r²SCAN run on Ca4Ga6O13 in I-43m finished: atomic volume = 16 Å3/atom
GGA-PBEsol run on VRh in Pm-3m finished: atomic volume = 14 Å3/atom [lab value: VRh (P4/mmm): volume 13.58 Å³/atom (diffraction)]
DFT-LDA run on MgCdGe2P4 in I-4 finished: atomic volume = 21 Å3/atom
rVV10 run on SnPtS2Te2 in P3m1 (remark: doubtful: it relaxed to a cell whose proportions differ from the given one's by over 8%) finished: atomic volume = 26 Å3/atom
r²SCAN run on MgZn5S5Se in P3m1 finished: atomic volume = 21 Å3/atom
MEAM (force field) run on L12 Fe3Pt in Pm-3m, +1.5% biaxial strain in the (111) plane finished: atomic volume = 13 Å3/atom [lab value: unstrained Fe3Pt (Pm-3m): volume 14.49 Å³/atom (diffraction)]
SevenNet-0 (machine-learned potential) run on LiSr2CuO4 in P4/mmm finished: atomic volume = 14 Å3/atom
SevenNet-0 (machine-learned potential) run on ordered Ba0.2Sr0.8O in C2/m finished: atomic volume = 19 Å3/atom
PET-OMat-S (machine-learned potential) run on Ag2CdSnS4 in Pm finished: atomic volume = 26 Å3/atom
DFT-LDA run on 2H-tungsten diselenide finished: atomic volume = 20 Å3/atom [lab value: volume 20.26 Å³/atom (diffraction)]
HSE run on Sc3S4 in I4/mmm, +0.8% (100) biaxial strain finished: atomic volume = 20 Å3/atom
HSE run on GaAs (gallium arsenide) in I4mm finished: atomic volume = 20 Å3/atom [lab value: GaAs (F-43m): volume 22.59 Å³/atom (diffraction)]
GGA-PBEsol run on Ni2AuZn in C2/m finished: atomic volume = 13 Å3/atom
r²SCAN run on Fe3Rh in Pm-3m (remark: not the ground state) finished: atomic volume = 13 Å3/atom
GGA-PBEsol run on InGaAlSbP4 in Pm finished: atomic volume = 23 Å3/atom
MEAM (force field) run on L12 FePd3, +1.5% (110) biaxial strain finished: atomic volume = 14 Å3/atom
GFN1-xTB (tight binding) run on Pt7Cu in Fm-3m finished: atomic volume = 17 Å3/atom [lab value: volume 14.77 Å³/atom (diffraction)]
r²SCAN run on In3Ga2N5 in R3m finished: atomic volume = 14 Å3/atom
r2SCAN+rVV10 run on NbNiIrPt in Pmmm finished: atomic volume = 14 Å3/atom
vdW-DF-cx run on As2SSe2 in R-3m, -3% (0001) biaxial strain finished: atomic volume = 21 Å3/atom
PET-OMAD-S (machine-learned potential) run on ZnTe in F-43m finished: atomic volume = 28 Å3/atom [lab value: volume 28.08 Å³/atom (diffraction)]
r2SCAN+D3(BJ) run on InS (indium monosulfide) in R3m, -1.2% (0001) biaxial strain finished: atomic volume = 26 Å3/atom [lab value: unstrained InS (Pnnm): volume 23.29 Å³/atom (diffraction)]
rVV10 run on ScGeSbTe4 in R3m, -1.5% (0001) biaxial strain finished: atomic volume = 31 Å3/atom
DFT-LDA run on α-titanium nitride bromide in Pmmn finished: atomic volume = 17 Å3/atom [lab value: volume 18.26 Å³/atom (diffraction)]
optB86b-vdW run on NbS (niobium monosulfide) in I41md finished: atomic volume = 16 Å3/atom [lab value: NbS (P-6m2): volume 15.55 Å³/atom (diffraction)]
MACE-MPA-0 (machine-learned potential) run on NbRuCu4 in F-43m finished: atomic volume = 13 Å3/atom
PET-MAD-S 1.6 (machine-learned potential) run on ordered Si0.5Ge0.25Sn0.25 in R3m, +1.6% (0001) biaxial strain finished: atomic volume = 25 Å3/atom
r²SCAN run on NbW3RuC5 in P3m1 finished: atomic volume = 11 Å3/atom
HSE run on TiCr5 in C2/m, -0.8% biaxial strain in the (010) plane finished: atomic volume = 12 Å3/atom
B3LYP run on Ba2OsBiO6 in R-3 (remark: not the ground state) finished: atomic volume = 16 Å3/atom
vdW-DF run on BaAg5 in F-43m finished: atomic volume = 24 Å3/atom [lab value: BaAg5 (P6/mmm): volume 22.42 Å³/atom (diffraction)]
r²SCAN run on Ti3TaC in Pm-3m finished: atomic volume = 15 Å3/atom